{"formula": "ZrTi3C4", "sg": "Pmmm", "xc": "HSEsol", "density of states within about 0.2 eV of the Fermi level [states/eV per atom]": 0.089}
{"formula": "CaCuPtSi2", "sg": "I-4m2, No. 119", "case": "-1.2% equibiaxial strain in (001)", "xc": "HSEsol", "density of states within about 0.2 eV of the Fermi level [states/eV per atom]": 0.366, "energy relative to the unstrained cell [meV/atom]": 2.730, "mean in-plane stress, positive in tension [GPa]": -2.055}
{"formula": "Mo6RhNi", "sg": "Pm-3, No. 200", "xc": "HSE06", "density of states within about 0.2 eV of the Fermi level [states/eV per atom]": 1.012}
{"formula": "V2GaC", "sg": "P63/mmc", "xc": "LAK", "density of states within about 0.2 eV of the Fermi level [states/eV per atom]": 0.585, "energy relative to the R3m structure [meV/atom]": -12.59}
{"formula": "Ni3Sb", "sg": "P63/mmc", "xc": "WC", "density of states within about 0.2 eV of the Fermi level [states/eV per atom]": 0.787}
{"formula": "ordered TaW0.5Mo0.5As2", "sg": "Amm2, No. 38", "xc": "PBEsol", "density of states within about 0.2 eV of the Fermi level [states/eV per atom]": 0.414, "shear modulus (Hill average) [GPa]": 117.3, "Young's modulus (Hill average) [GPa]": 293.9, "Poisson's ratio (Hill average)": 0.252, "longitudinal speed of sound in a polycrystal [km/s]": 5.456, "transverse speed of sound in a polycrystal [km/s]": 3.140}
{"formula": "Co2FeAl", "sg": "Fm-3m", "case": "-3% biaxial strain in the (001) plane, other dimensions held", "xc": "LDA (VWN)", "density of states within about 0.2 eV of the Fermi level [states/eV per atom]": 0.451, "mean Fermi velocity [10⁵ m/s]": 4.095, "spin polarisation near the Fermi level [%]": -2.60, "largest spin moment on one atom [μB]": 2.583, "experiment": "CoFe0.5Al0.5 (Pm-3m): ordered moment = 2.68 μB (film, 10 nm, for Fe, 300 K, XMCD sum rules)"}
{"formula": "TaRh2", "sg": "P63/mmc, No. 194", "xc": "WC", "density of states within about 0.2 eV of the Fermi level [states/eV per atom]": 0.877}
{"formula": "Li2Al", "sg": "Cmcm, No. 63", "case": "cell parameters taken from Li2Ga", "xc": "HSE06", "density of states within about 0.2 eV of the Fermi level [states/eV per atom]": 0.213}
{"formula": "A15 trivanadium silicide", "case": "uniaxial strain ∥ [110]: -3%", "xc": "WC", "density of states within about 0.2 eV of the Fermi level [states/eV per atom]": 1.359}
{"formula": "Ni2Zn2Ge", "sg": "P-3m1, No. 164", "xc": "MS2", "density of states within about 0.2 eV of the Fermi level [states/eV per atom]": 0.429}
{"formula": "YScSn", "sg": "P4/nmm", "xc": "HSE06", "density of states within about 0.2 eV of the Fermi level [states/eV per atom]": 0.488, "shear modulus (Hill average) [GPa]": 48.11, "Young's modulus (Hill average) [GPa]": 117.2, "elastic constant C11 [GPa]": 114.8, "elastic constant C12 [GPa]": 54.02, "elastic constant C13 [GPa]": 31.18}
{"formula": "ordered V2In0.5Ga0.5", "sg": "C2/m, No. 12", "xc": "optB88-vdW", "density of states within about 0.2 eV of the Fermi level [states/eV per atom]": 0.808}
{"formula": "HfAlSi", "sg": "P-62m, No. 189", "xc": "HSE06", "density of states within about 0.2 eV of the Fermi level [states/eV per atom]": 0.483}
{"formula": "VAlC2", "sg": "P3m1, No. 156", "xc": "optB88-vdW", "density of states within about 0.2 eV of the Fermi level [states/eV per atom]": 0.333, "mean Fermi velocity [10⁵ m/s]": 3.160}
{"formula": "ZrTiSnTe6", "sg": "P3m1, No. 156", "xc": "rVV10", "density of states within about 0.2 eV of the Fermi level [states/eV per atom]": 0.517, "shear modulus (Hill average) [GPa]": 12.28, "Young's modulus (Hill average) [GPa]": 32.50, "elastic constant C11 [GPa]": 65.45, "elastic constant C12 [GPa]": 22.26, "elastic constant C13 [GPa]": 18.30}